Simulation summary

formula & symmetry & case & expt. & method & remark & result \\
\hline
hexagonal MoP & - & at 5 GPa & - & PET-MAD-S 1.6 (machine-learned potential) & - & softest optical mode frequency at q = 0 (negative if unstable) 360.0 cm⁻¹ \\
zinc-blende FeN & - & +1% biaxial strain in the (001) plane & - & r2SCAN & - & average DOS within approximately ±0.2 eV of the Fermi level 0.554 states/eV per atom; mean Fermi speed 4.035 10⁵ m/s; strain-induced change in total energy 1.858 meV per atom; mean in-plane stress σ∥ (positive = tensile) 3.044 GPa \\
Sb2SeTe2 & - & sheet & - & WC & without LO-TO splitting & highest Γ-point phonon frequency 188 cm⁻¹ \\
Sc₄Ir₇Co & C2/m, monoclinic & - & - & PBE & doubtful: it includes the strain energy of another functional's geometry & E_f -0.71 eV/atom \\
ordered Ga₀.₄Al₀.₆P₀.₈As₀.₂ & R3m, rhombohedral & - & - & PBEsol & - & ρ_calc 3.346 g/cc; average nearest-neighbor distance 2.372 Å; lattice parameter along the a axis 3.889 Å; lattice parameter c 47.64 Å; average nearest-neighbor distance at the 4-coordinate Ga site 2.381 Å \\
TaNbCo6 & P4/mmm & +4.5% uniaxial strain along [001], other dimensions held & - & SevenNet-0 (machine-learned potential) & - & strain-induced change in total energy 18.56 meV per atom; longitudinal stress in uniaxial tension (+) or compression (−) 10.31 GPa \\
δ-MoN & P63mc & +0.8% biaxial strain in the (0001) plane & unstrained MoN (P63mc): volume = 10.01 Å³/atom (diffraction) & r2SCAN & - & average volume per atom 10.2 Å³ per atom \\
Ni₂Ge & P6₃/mmc, hexagonal & at 6 GPa & - & PBE+SOC & - & average DOS within approximately ±0.2 eV of the Fermi level 0.578 states/eV per atom \\